Compound	Symmetry	System	Method	Remark	Highest-frequency Γ mode without LO–TO splitting [cm^-1]	experiment
hexagonal GaInSSe	P63mc	shear strain of +1.5% between the [1-100] and [0001] directions	rVV10	without LO-TO splitting	286	-
rhombohedral Pt2CdMgO6	R3	-	GGA-PBEsol	without LO-TO splitting	607	-
tetragonal silver aluminum sulfide	P-4m2	-	GGA-PBEsol	without LO-TO splitting	456	-
LuScN2	P3m1	-	PET-OMat-S (machine-learned potential)	without LO-TO splitting	612	-
NaAg4Cl5	I4/mmm	+0.75% uniaxial strain along [001]	GFN1-xTB (tight binding)	without LO-TO splitting	226	-
In3Al2PSb4	R3m	+3% biaxial strain in the (0001) plane, other dimensions held	GGA-PBEsol	without LO-TO splitting	395	-
monoclinic AuRb4I2Cl	P2/m	same cell size and shape as Cs4AuI2Cl	r²SCAN	without LO-TO splitting	76	-
trigonal Mg3STe2	P-3m1	-1% equibiaxial strain in (10-10)	PET-OMAD-S+D3(BJ) (machine-learned potential)	without LO-TO splitting	304	-
rhombohedral InCa2CsCl6	R3	-	r²SCAN	without LO-TO splitting	267	-
trigonal TiAs2O6F2	P-3	-	HSE06+D3(BJ)	without LO-TO splitting	999	-
trigonal Sc2Mg2S2Se3	P-3m1	-	PET-OMat-S+D3(BJ) (machine-learned potential)	without LO-TO splitting	474	-
tetragonal CuNi2Fe	P4/mmm	same cell size and shape as FePd2Cu	HSE	without LO-TO splitting	205	-
gupeiite (triiron silicide)	-	ε_[110] = -2.4%, uniaxial	GGA-PBEsol	without LO-TO splitting	372	-
hexagonal W2Se3Te	P-6m2	-	HSE06+D3(BJ)	without LO-TO splitting	324	-
tetragonal Cu2AgAsS4	I-42m	-	PET-OMAD-S (machine-learned potential)	without LO-TO splitting	330	-
trigonal Ga4Te3Se	P3m1	-	HSE06+D3	without LO-TO splitting	294	-
hexagonal AlAu	P6/mmm	-	GGA-PBEsol	without LO-TO splitting	316	-
LiMgLaPd2	I-4m2	+1.6% uniaxial strain along [100]	PET-OMAD-S (machine-learned potential)	without LO-TO splitting	418	-
rhombohedral silicon phosphide	R-3m	at 4.5 GPa	SevenNet-l3i5+D3(BJ) (machine-learned potential)	without LO-TO splitting	527	SiP (Cmc21) at ambient pressure: highest zone-centre phonon = 554 cm⁻¹ (polarised Raman)
SnGe5C2	R3m	-0.75% biaxial strain in the (0001) plane	GGA-PBEsol	without LO-TO splitting	873	-
hexagonal ZrTaCN	P63mc	-	MACE-MPA-0 (machine-learned potential)	without LO-TO splitting	534	-
IrPt	P4/nmm	on the lattice of FePt	GGA-PBEsol	without LO-TO splitting	252	-
hexagonal Al3RuY3Si2	P-62m	-	SevenNet-0 (machine-learned potential)	without LO-TO splitting	284	-
orthorhombic Zn2BeS3	Imm2	-	BLYP+U	without LO-TO splitting	493	-